* carbon (111) (space group Fd$\bar{3}$m), hydrogen-terminated film, 4.1 Å thick: PBEsol electron affinity 1.02 eV
* r-BN (space group R3m), sheet, 1 layer: HSE06 electron affinity 1.00 eV; vs experiment: BN (cubic, F-43m): electron affinity = -0.3 eV
* Mg4CdO5 (space group Immm), (010) surface, 4.4 Å film: PBE+D3 electron affinity 2.59 eV
* AlN (space group F-43m), (110) surface, 9.3 Å film: HSE06 electron affinity 2.70 eV; vs experiment: AlN (phase not stated): electron affinity = 1.9 eV (clean surface, approximate)
* chalcopyrite copper indium sulfide (110), 9.9 Å thin film: LDA electron affinity 4.86 eV; vs experiment: CuInS2 (chalcopyrite, I-42d): electron affinity = 4.04 eV
* rock-salt scandium nitride (001), 6.7 Å thin film: r2SCAN electron affinity 3.08 eV
* silver aluminate (010) (space group Pna2$_{1}$), 10.3 Å thin film: PBE electron affinity 4.99 eV
* ordered Sn$_{0.5}$Ge$_{0.5}$ (010) (space group P2$_{1}$/m), hydrogen-terminated film, 8.8 Å thick: LDA electron affinity 4.05 eV
* BiLaI$_{6}$, neutral point defect V$_{Bi}$ in a sheet, cell size N$_{atoms}$ = 32: PBE electron affinity 5.54 eV
* BiSb3Se2Te4 (space group Cm), sheet, 3 layers: PBE+D3(BJ) (remark: doubtful) electron affinity 4.42 eV
* HgTe (space group F-43m), (110) surface, 13.8 Å film: HSEsol electron affinity 4.48 eV; vs experiment: HgTe (F-43m): electron affinity = 5.5 eV
* Pb3S2Se (space group P-3m1), (11-20) surface, 8.4 Å film: PBEsol electron affinity 3.47 eV
* Pb5S4Te (space group I4/m), (110) surface, 20.1 Å film: HSE06@PBE electron affinity 3.46 eV
* ordered Zr$_{0.5}$Ti$_{0.5}$O$_{2}$ (010) (space group P2$_{1}$/m), 5.8 Å thin film: PBEsol electron affinity 3.50 eV
* rutile HfO2 (space group P42/mnm), (001) surface, 8.1 Å film: LDA electron affinity 2.45 eV; vs experiment: HfO2 (phase not stated): electron affinity = 2.7 eV
* B2 cesium iodide (110), 12.7 Å thin film: r2SCAN electron affinity 0.96 eV; vs experiment: CsI (Pm-3m): electron affinity = 0.1 eV
* ordered LiTa$_{0.5}$Nb$_{0.5}$O$_{3}$ (010) (space group Amm2), 6.6 Å thin film: PBE electron affinity 3.85 eV
* GaAlP2 (space group P3m1), (11-20) surface, 11.7 Å film: r2SCAN+D4 electron affinity 3.95 eV
* CuPt-ordered In2AsSb (space group R3m), (11-20) surface, 4.5 Å film: RPBE electron affinity 3.44 eV
* indium monotelluride (space group P6$_{3}$/mmc), 2D sheet, layer number N = 1: PBE+D3(BJ) electron affinity 3.84 eV
* Ge (space group P43212), (001) surface, 10.5 Å film, hydrogen-capped: r2SCAN electron affinity 3.79 eV
* InAlO3 (space group R3m), (11-20) surface, 6.6 Å film: HSEsol electron affinity 4.57 eV
* ordered GeS$_{0.5}$Te$_{0.5}$ (010) (space group Cm), 12.1 Å thin film: revPBE electron affinity 3.79 eV
* 3C-silicon carbide (110) (space group F$\bar{4}$3m), hydrogen-terminated film, 4.6 Å thick: SCAN electron affinity 2.35 eV
* ordered Ga$_{0.2}$Al$_{0.8}$P (100) (space group I$\bar{4}$), 4.3 Å thin film: MS2 electron affinity 5.06 eV
* rhombohedral germanium selenide (11$\bar{2}$0), 9.8 Å thin film: LDA electron affinity 4.38 eV; vs experiment: GeSe (Pnma): electron affinity = 4.27 eV (ionisation energy less the band gap)
* rock-salt barium oxide (001), 11.2 Å thin film: rev-vdW-DF2 electron affinity 1.49 eV; vs experiment: BaO (Fm-3m): electron affinity = 1 eV
* ordered Ga$_{0.8}$Al$_{0.2}$P (100) (space group Imm2), 7.8 Å thin film: HSE06@PBE electron affinity 3.89 eV
* ordered In$_{0.5}$Al$_{0.5}$P$_{0.5}$As$_{0.5}$ (11$\bar{2}$0) (space group R3m), 4.1 Å thin film: PBE electron affinity 3.79 eV
* 15R-zinc sulfide (11$\bar{2}$0), 7.7 Å thin film: PBE electron affinity 3.63 eV; vs experiment: ZnS (zincblende, F-43m): electron affinity = 3.9 eV
* TiSi$_{3}$C$_{4}$ (11$\bar{2}$0) (space group P3m1), 7.8 Å thin film: r2SCAN electron affinity 3.79 eV
* AlYO3 (space group P3m1), (11-20) surface, 5.0 Å film: LDA electron affinity 2.97 eV